Simulation summary

| crystal | symmetry | system | method | remark | electron affinity (EA) [eV] | measured |
|---|---|---|---|---|---|---|
| Ga3PAs2 (010) surface | Cc | 11.8 Å thick film | r²SCAN | - | 4.0 | - |
| ordered CdSe0.4Te0.6 (100) surface | Imm2 | 6.7 Å thick film | HSE06 | - | 3.6 | - |
| KLiZnO2 | C2/m | (110) surface, 9.4 Å film | OFR2 | - | 1.8 | - |
| AlZnNO (100) surface | Pca21 | 8.2 Å thick film | HSEsol | - | 3.3 | - |
| HfLa2CaO6 (010) surface | P21/c | 6.0 Å thick film | HISS+SOC | - | 1.6 | - |
| MgCd3HgTe5 | Cm | (010) surface, 9.2 Å film | rMS-RPBEl | - | 3.7 | - |
| GaYN2 (11-20) surface | P3m1 | 7.0 Å thick film | rSCAN | - | 2.1 | - |
| IrSbP | P21/c | (010) surface, 12.3 Å film | LDA | - | 4.9 | - |
| ordered Sb2S0.5Te2.5 | Cm | two-dimensional structure, 2L | HSEsol | doubtful | 4.2 | - |
| HgZn2S3 | Imm2 | (100) surface, 7.8 Å film | PBEsol | - | 4.2 | - |
| orthorhombic GeS | - | two-dimensional structure, 4L | MS2 | - | 3.6 | GeS (Pnma): electron affinity = 4.11 eV (photoemission ionisation energy minus band gap) |
| AgNa2Cl3 (100) surface | Immm | 7.9 Å thick film | PBEsol | - | 3.3 | - |
| CdHgSSe | Pmn21 | (100) surface, 10.6 Å film | HISS | - | 4.3 | - |
| TaAgRb2S4 (010) surface | Fddd | 10.1 Å thick film | HSEsol | - | 2.9 | - |
| TiBaO3 (001) surface | P21/m | 12.6 Å thick film | r²SCAN+rVV10+SOC | - | 1.2 | TiBaO3 (P4mm): electron affinity = 3.82 eV |
| PoGa2Se4 (100) surface | I4/m | 11.3 Å thick film | HSE06 | - | 4.4 | - |
| CoAsTe | P213 | (001) surface, 5.9 Å film | SCAN+rVV10 | - | 4.6 | - |
| InCuS2 (11-20) surface | R3m | 3.9 Å thick film | PBEsol | - | 4.1 | InCuS2 (chalcopyrite, I-42d): electron affinity = 4.04 eV |
| CsBaIrH6 | F-43m | (110) surface, 11.7 Å film | vdW-DF3-opt1 | - | 1.7 | - |
| Al2S3 (100) surface | C2/m | 22.3 Å thick film | LAK | - | 4.2 | - |
| LaLi3As2 | - | (10-10)-oriented film, ca. 11 Å thick | LDA | - | 3.9 | - |
| AsSeCl | P21/m | two-dimensional structure, 2L | MGGAC | - | 5.0 | - |
| CdAg2SiTe4 (100) surface | I-42m | 6.3 Å thick film | PBEsol | - | 3.7 | - |
| Y2Ba2O5 (010) surface | C2/m | 8.5 Å thick film | PBEsol | - | 1.0 | - |